Calculated properties

compound; symmetry; system; method; remark; result; experimental value
CaMgTe2; P3m1; (11-20) surface, 11.8 Å film; LAK; doubtful: it includes the strain energy of another functional's geometry; surface energy σ 0.3 J m-2; -
IrTe2; C2/m; -; PBE; -; E_form -0.3 eV per atom; -
Li2TaNbO6; No. 146; neutral lithium on the niobium site, 40-atom supercell, elemental reference states; LDA; doubtful: it includes the strain energy of another functional's geometry; formation energy E_f 12.8 eV; -
hexagonal ZnTe; No. 186; (11-20) facet, thickness t = 8.6 Å; PBEsol; -; theoretical band-gap energy 2.1 eV; ZnTe (P63mc): optical gap = 3.13 eV (nanostructure, 1.5 nm, (11-20) face, UV-Vis absorption)
Ta; Im-3m; (001) surface, 11.5 Å film; LDA (VWN); -; theoretical band-gap energy 0.0 eV; bulk Ta (Im-3m): band gap = 0 eV (a metal, no gap)
GeSb2Se2Te2; No. 160; -; rev-vdW-DF2; -; volume per atom 28 A^3/atom; -
MoP; No. 187; -; rev-vdW-DF2; -; "near-Fermi-level density of states (DOS, window half-width ≈ 0.2 eV) 0.399 states/eV per atom; average electron speed at the Fermi level 6.079 10⁵ m/s"; -
YCoGa5; No. 123; neutral gallium on the yttrium site, 28-atom supercell, elemental reference states; LDA; doubtful: it includes the strain energy of another functional's geometry; formation energy E_f 3.8 eV; -
MgZnO2; No. 12; (010) facet, thickness t = 4.5 Å; PW91; -; ionisation energy 4.0 eV; -
GaAlSiO5; No. 7; -; PBE; -; volume per atom 12 A^3/atom; -
Sn2Ge3Si3; No. 160; -; PET-OMat-S (machine-learned potential); -; E_form 0.1 eV per atom; -
beta-GaAlO3; -; (001) facet, thickness t = 16.8 Å; PBE+D4; -; theoretical lowest direct band-gap energy E_dir 1.574 eV; GaAlO3 (alloy, R-3c): band gap = 6.45 eV (film, XPS energy-loss onset)
β-Si3N4; -; -; HSE06@PBE; -; "theoretical largest energy gap near the Fermi level 5.712 eV; theoretical energy gap between occupied and unoccupied states 5.712 eV"; Si3N4 (amorphous): band gap = 5.0 eV (stoichiometric)
Tl3InGa2C3; No. 189; -; PBEsol; -; near-Fermi-level density of states (DOS, window half-width ≈ 0.2 eV) 0.251 states/eV per atom; -
TiNbO4; No. 65; (100) facet, thickness t = 6.6 Å; PBEsol; -; surface energy σ 0.6 J m-2; -
GeSi3O8; No. 65; neutral oxygen vacancy (site 2 of 3), 24-atom supercell, elemental reference states; LDA; doubtful: it includes the strain energy of another functional's geometry; formation energy E_f 5.8 eV; -
MnFePt; No. 156; (11-20) facet, thickness t = 6.4 Å; LDA; doubtful; work function φ 5.1 eV; -
wurtzite CdS; -; (10-10) facet, thickness t = 3.6 Å; PBE; -; electron affinity 3.7 eV; CdS (P63mc): electron affinity = 4.5 eV (approximate value)
InGaAlSb3; No. 44; -; PBE; doubtful: it includes the strain energy of another functional's geometry; E_form -0.1 eV per atom; -
CoPdNi; -; (11-20) film, thickness of about 8 Å, with substitution of the outermost Pd by Fe; PW91; -; net magnetization 1.3 μB/atom; -
In4Ga3AlN8; No. 8; neutral nitrogen vacancy (site 2 of 8), 32 atoms/cell; PBEsol; -; "theoretical largest energy gap near the Fermi level 1.164 eV; theoretical energy gap between occupied and unoccupied states 0.000 eV"; -
rutile HfO2; -; (001) facet, thickness t = 8.0 Å; RPBE; -; electron affinity 1.4 eV; HfO2 (phase not stated): electron affinity = 2.5 eV
PbSn4Se5; I4/mmm; -; PBEsol; -; "a 4.226 angstrom; unit cell dimension c 29.90 angstrom; ρ 6.696 g/cm^3; mean nearest-neighbour distance 2.964 angstrom; shortest interatomic distance d_min 2.949 angstrom"; -
FeAl; -; (110) film, thickness of about 8 Å, with substitution of the outermost Al by Ti; PBE; -; "mean nearest-neighbour distance 2.492 angstrom; geometric thickness (center to center of the outermost atoms) 6.215 angstrom; separation between a replacement atom and the closest atom in the rest of the thin film 2.486 angstrom"; -